DFT results

| Compound | Space group | Method | Remark | Pugh ratio (K/G) | Longitudinal wave velocity [km/s] | Shear-wave speed cs [km/s] | Average speed of sound [km/s] | Characteristic Debye temperature Θ [K] | κph,min [W/m·K] | observed |
|---|---|---|---|---|---|---|---|---|---|---|
| Ga4 Pd1 Rh3 Sr2 | P-4m2 | r²SCAN | metallic, and in good metals electrons carry most of the heat | 3.17 | 4.40 | 2.07 | 2.33 | 260 | 0.67 | - |
| Y6As5Se | C2/m | r²SCAN | metallic, and in good metals electrons carry most of the heat | 1.43 | 5.36 | 3.22 | 3.57 | 365 | 0.78 | - |
| Ag1 Al2 Sc1 | Pnma | r²SCAN | metallic, and in good metals electrons carry most of the heat | 1.58 | 6.04 | 3.54 | 3.92 | 446 | 1.1 | - |
| As2 Bi1 Hf4 P1 | P-6m2 | r²SCAN | metallic, and in good metals electrons carry most of the heat | 1.85 | 4.44 | 2.49 | 2.77 | 301 | 0.70 | - |
| alpha-BaZrF₆ | - | r²SCAN | - | 2.93 | 3.92 | 1.90 | 2.13 | 262 | 0.73 | - |
| Cu1 Rh4 Zn3 | I4/mmm | r²SCAN | metallic, and in good metals electrons carry most of the heat | 2.66 | 5.31 | 2.65 | 2.98 | 375 | 1.1 | - |
| Pd9 Pt1 V2 | P4/mmm | r²SCAN | metallic, and in good metals electrons carry most of the heat | 2.64 | 4.93 | 2.47 | 2.77 | 337 | 0.92 | - |
| La14InSn | P4/mmm | r²SCAN | metallic, and in good metals electrons carry most of the heat | 1.45 | 2.95 | 1.77 | 1.96 | 178 | 0.34 | - |
| Pd5Sb | Cmmm | r²SCAN | metallic, and in good metals electrons carry most of the heat | 3.98 | 4.44 | 1.92 | 2.17 | 258 | 0.73 | - |
| Ba12Au6Sn | Im-3 | r²SCAN | metallic, and in good metals electrons carry most of the heat | 2.17 | 2.16 | 1.15 | 1.29 | 111 | 0.21 | - |
| Cs2 Pa1 Sc2 Se6 | C2/m | r²SCAN+rVV10 | - | 1.82 | 3.48 | 1.96 | 2.18 | 204 | 0.41 | - |
| Mg2Ir2Ga | P4/mbm | r²SCAN | metallic, and in good metals electrons carry most of the heat | 2.31 | 4.58 | 2.40 | 2.69 | 313 | 0.80 | - |
| La3HfSb5 | P63/mcm | r²SCAN+rVV10 | metallic, and in good metals electrons carry most of the heat | 1.75 | 3.85 | 2.19 | 2.43 | 238 | 0.49 | Debye temperature 232 K (calorimetric, relaxation calorimetry) |
| Mn17 S18 | R-3m | r²SCAN | metallic, and in good metals electrons carry most of the heat | 2.83 | 5.08 | 2.49 | 2.79 | 322 | 0.84 | - |
| Ca1 P2 Pd3 | C2/m | r²SCAN | metallic, and in good metals electrons carry most of the heat | 2.73 | 5.07 | 2.52 | 2.82 | 330 | 0.86 | - |
| YCuOSe | P4/nmm | r²SCAN | - | 2.31 | 4.78 | 2.50 | 2.80 | 328 | 0.84 | - |
| CaAg6Ge2 | P4/mmm | r²SCAN | metallic, and in good metals electrons carry most of the heat | 3.27 | 3.79 | 1.77 | 1.99 | 222 | 0.57 | - |
| Al3 B4 In1 O12 | R32 | r²SCAN | - | 1.90 | 9.35 | 5.20 | 5.79 | 835 | 2.6 | - |
| H8 I1 N4 P1 | P4/nbm | r²SCAN+rVV10 | - | 2.64 | 3.01 | 1.51 | 1.69 | 220 | 0.64 | - |
| Bi5 Sc6 Te1 | C2/m | r²SCAN+rVV10 | metallic, and in good metals electrons carry most of the heat | 1.69 | 3.98 | 2.29 | 2.54 | 254 | 0.54 | - |
| Ca1 Ge2 Pt4 | P4₂/mnm | r²SCAN | metallic, and in good metals electrons carry most of the heat | 3.72 | 4.14 | 1.84 | 2.08 | 239 | 0.65 | - |
| Ba2 Li2 Se5 Th1 | C2/m | r²SCAN+rVV10 | - | 1.78 | 3.49 | 1.98 | 2.20 | 217 | 0.45 | - |
| La3 Ni2 Zn2 | C2/m | r²SCAN | metallic, and in good metals electrons carry most of the heat | 4.72 | 3.18 | 1.29 | 1.46 | 152 | 0.39 | - |
| Co5 Ir1 Mo2 | Amm2 | r²SCAN | metallic, and in good metals electrons carry most of the heat | 1.87 | 5.92 | 3.31 | 3.69 | 478 | 1.3 | - |
| C15b PrMgNi₄ | - | r²SCAN | metallic, and in good metals electrons carry most of the heat | 2.35 | 5.06 | 2.64 | 2.95 | 359 | 0.96 | - |
| La5 Ru1 Te4 | I4/m | r²SCAN+rVV10 | metallic, and in good metals electrons carry most of the heat | 1.87 | 3.71 | 2.07 | 2.31 | 214 | 0.43 | - |
| Fe1 Se4 V1 | Cm | r²SCAN+rVV10 | metallic, and in good metals electrons carry most of the heat | 1.83 | 3.26 | 1.83 | 2.04 | 225 | 0.53 | - |
| Mg1 Sc1 Zn2 | P6₃/mmc | r²SCAN | metallic, and in good metals electrons carry most of the heat | 1.45 | 5.47 | 3.28 | 3.63 | 412 | 0.97 | - |
| As2 Cu4 La1 | P4₂/mnm | r²SCAN | metallic, and in good metals electrons carry most of the heat | 3.47 | 4.29 | 1.95 | 2.20 | 258 | 0.71 | - |
| Au2 Si4 Sr3 | C2/m | r²SCAN | metallic, and in good metals electrons carry most of the heat | 1.70 | 4.52 | 2.59 | 2.88 | 297 | 0.65 | - |
| I1 Nd3 S8 Si2 | C2/c | r²SCAN | - | 2.21 | 4.46 | 2.37 | 2.65 | 273 | 0.61 | - |
| Cu1 In1 Zn2 | P2₁/m | r²SCAN | metallic, and in good metals electrons carry most of the heat | 5.75 | 3.56 | 1.34 | 1.52 | 178 | 0.54 | - |